First-principles data

According to DFT (LDA), MoC [P63/mmc] has a density of states N(E) averaged over approximately E<sub>F</sub> ± 0.2 eV of 0.383 states/eV per atom and a Fermi velocity averaged over the Fermi surface of 3.598 10⁵ m/s.

At the DFT (LDA) level, monoclinic Al1 As4 Ga2 In1 [Cm] (-1.5% uniaxial strain along [001]) shows an average volume per atom of 23.3 Å³/atom.

At the DFT-PBEsol level, hexagonal Mn3 Si1 W2 [P6<sub>3</sub>/mmc] (spins alternating (0001) planes) shows a magnetic moment of 0.00 μ_B/atom.

According to MACE-MPA-0 (machine-learned potential), SrRuO3 [Imma] has an average volume per atom of 12.6 Å³/atom. When SrRuO3 (Pnma) is measured, the volume is 12.08 Å³/atom (diffraction).